PBEsol0 predicts that ScIn2AlN4 (space group P3m1) has a calculated band gap of 2.59 eV.
HSEsol gives MgCd<sub>4</sub>Se<sub>2</sub>Te<sub>3</sub> (space group #119) ([110] axis strained uniaxially by +1.5%) a calculated band gap of 1.51 eV.
r²SCANh gives Cu4CdMgSn2S8 (space group P-42m) a calculated band gap of 1.14 eV.
GW (G0W0 from PBE) gives ZnTe a calculated band gap of 2.06 eV. In the lab, it shows a band gap of 2.3 eV (bulk).
HSE06@PBE gives cubic K<sub>2</sub>SnBr<sub>6</sub> (space group #225) a calculated band gap of 2.21 eV.
HSE06 hybrid DFT gives CdCl2-type NiCl<sub>2</sub> a calculated band gap of 4.01 eV. Experimentally, it has a band gap of 4.7 eV (single crystal, 100 K, photoconductivity).
r2SCAN meta-GGA predicts that w-BN has a calculated band gap of 5.72 eV. In experiments on BN (hexagonal, P63/mmc), the band gap is 5.9 eV (direct).
GGA-PBE predicts that wurtzite InP (space group P63mc) has a calculated band gap of 0.42 eV. In the lab, InP (P63mc) shows a band gap of 1.42 eV (nanostructure, 300 K, photoluminescence).